{"compound": "In2GaN3", "space_group": "I4/mmm", "method": "PBE0", "calculated smallest direct gap [eV]": 2.635}
{"compound": "ZrHfCN", "space_group": "P4/mmm", "method": "DFT-PBEsol", "lowest optical phonon at the zone centre (negative if imaginary) [cm⁻¹]": 186.9, "resistivity from phonons at 300 K (in the basal plane) [μΩ cm]": 13.07, "resistivity from phonons at 300 K (along c) [μΩ cm]": 11.36, "electron-phonon coupling constant λ": 0.436, "electrons' mean free path at 300 K [nm]": 9.623}
{"compound": "cubic potassium cesium antimonide", "system": "at 1.5 GPa", "method": "DFT-PBEsol", "calculated smallest direct gap [eV]": 1.359, "experiment": "CsK2Sb (cubic, AlCu2Mn type, Fm-3m): band gap 1.0 eV (p-type)"}
{"compound": "GaAl2BN4", "space_group": "I-42m", "method": "PET-MAD-S 1.6+D3(BJ) (machine-learned potential)", "elastic constant C44 [GPa]": 208.8, "Poisson's ratio (Hill average)": 0.228, "Vickers hardness (empirical estimate) [GPa]": 22.89, "longitudinal speed of sound in a polycrystal [km/s]": 10.02, "transverse speed of sound in a polycrystal [km/s]": 5.952, "elastic Debye temperature [K]": 935.0}
{"compound": "aluminum scandium indium nitride (AlScIn2N4)", "space_group": "R3m", "method": "DFT-HSE06", "calculated smallest direct gap [eV]": 2.810}
{"compound": "cadmium tin sulfide (CdSnS2)", "space_group": "P-6m2", "method": "DFT-PBEsol", "lowest optical phonon at the zone centre (negative if imaginary) [cm⁻¹]": 65.81}
{"compound": "B2 ZrRu", "space_group": "Pm-3m", "method": "DFT-PBEsol", "resistivity at 300 K [μΩ cm]": 6}
{"compound": "BeZnSeTe", "space_group": "P3m1", "system": "-1.5% isotropic strain within the (0001) plane", "method": "HSE06@PBE", "calculated smallest direct gap [eV]": 2.269}
{"compound": "palladium ruthenium germanide (PdRuGe)", "space_group": "F-43m", "method": "DFT-PBEsol", "density of states within about 0.2 eV of the Fermi level [states/eV per atom]": 0.775, "mean Fermi velocity [10⁵ m/s]": 4.704, "shear modulus (Hill average) [GPa]": 54.18, "Young's modulus (Hill average) [GPa]": 148.7, "Drude plasma energy (mean over directions) [eV]": 5.999, "resistivity times mean free path, ρλ (mean over directions) [10⁻¹⁶ Ω m²]": 7.383}
{"compound": "2H-tin(IV) sulfide", "method": "PBEsol on HSE06 bands + spin-orbit coupling", "electron mobility at 300 K (mean over directions) [cm²/(V s)]": 75.86, "electron mobility at 300 K (in the basal plane) [cm²/(V s)]": 80.64, "electron mobility at 300 K (along c) [cm²/(V s)]": 66.29, "electron mobility at 300 K (in the strained plane, on average) [cm²/(V s)]": 80.64, "electron mobility at 300 K (normal to the strained plane) [cm²/(V s)]": 66.29, "hole mobility at 300 K (mean over directions) [cm²/(V s)]": 15.83, "experiment": "electron mobility 50 cm²/(V s) (single crystal), electron mobility 18 cm²/(V s) (Hall mobility, n-type), electron mobility 51.5 cm²/(V s) (295 K, Hall mobility, highest value in a review's table)"}
{"compound": "MoSiC2", "space_group": "P-4m2", "method": "SevenNet-0 (machine-learned potential)", "remark": "without LO-TO splitting", "highest zone-center phonon [cm-1]": 685}
{"compound": "SrAlSiH", "space_group": "P3m1", "system": "ε_biax = -2.25% in the (0001) plane, all other strains zero", "method": "DFT-PBE", "calculated smallest direct gap [eV]": 1.508}